{"compound": "orthorhombic Al₂BPSb₂", "space_group": "Imm2, No. 44", "method": "PBEsol+D3(BJ)", "remark": "doubtful: it includes the strain energy of another functional's geometry", "formation energy per atom [eV/atom]": 0.14}
{"compound": "cubic Laves phase Cr₂Ta", "method": "MS-PBEl", "formation energy per atom [eV/atom]": 0.02, "observed": "formation enthalpy -27 kJ/mol, or -0.0932 eV per atom (at 298 K, from earlier thermochemical measurements)"}
{"compound": "tetragonal O₂SiSnSr₆", "space_group": "P4/mmm, No. 123", "system": "2/2 superlattice", "method": "HSE06", "formation energy per atom [eV/atom]": -1.45}
{"compound": "cubic CdNd", "space_group": "Pm-3m, No. 221", "method": "PBEsol", "formation energy per atom [eV/atom]": -0.29}
{"compound": "orthorhombic Fe₂Ni₂TaZn", "space_group": "Imm2, No. 44", "system": "1/1 superlattice", "method": "MACE-MPA-0 (machine-learned potential)", "formation energy per atom [eV/atom]": -0.12}
{"compound": "monoclinic AlRe₂V₂W", "space_group": "Pm, No. 6", "system": "2/2 superlattice", "method": "r²SCAN", "formation energy per atom [eV/atom]": -0.07}
{"compound": "monoclinic S₂Se₂SrY₂", "space_group": "P2, No. 3", "system": "2/2 superlattice", "method": "r²SCAN", "formation energy per atom [eV/atom]": -2.34}
{"compound": "trigonal In₄Sb", "space_group": "P-3m1, No. 164", "method": "rSCAN", "remark": "doubtful: it includes the strain energy of another functional's geometry", "formation energy per atom [eV/atom]": 0.07}
{"compound": "orthorhombic FeMn₂Pb₃", "space_group": "Cmmm, No. 65", "method": "HSE06", "remark": "doubtful: it includes the strain energy of another functional's geometry", "formation energy per atom [eV/atom]": 0.31}
{"compound": "trigonal MnSSe", "space_group": "P-3m1, No. 164", "system": "2/2 superlattice", "method": "mBEEF", "remark": "doubtful: it includes the strain energy of another functional's geometry", "formation energy per atom [eV/atom]": -0.59}
{"compound": "trigonal Ca₂CuNi₃Si₂", "space_group": "P3m1, No. 156", "method": "HSE06", "formation energy per atom [eV/atom]": -0.48}
{"compound": "cubic AgTi₃", "space_group": "Pm-3n, No. 223", "method": "BEEF-vdW", "formation energy per atom [eV/atom]": 0.07}
{"compound": "CaIMgSb", "system": "sheet", "method": "rVV10", "formation energy per atom [eV/atom]": -1.15}
{"compound": "Cr2B", "space_group": "I4/mcm", "method": "RPA@r2SCAN", "formation energy per atom [eV/atom]": -0.38}
{"compound": "CsAgCdSe2", "space_group": "I-4m2", "method": "MS-PBEl", "remark": "doubtful: it includes the strain energy of another functional's geometry", "formation energy per atom [eV/atom]": -0.69}
{"compound": "rhombohedral Sc₂SeTe", "space_group": "R3m, No. 160", "method": "PET-OMAD-S (machine-learned potential)", "formation energy per atom [eV/atom]": -1.48}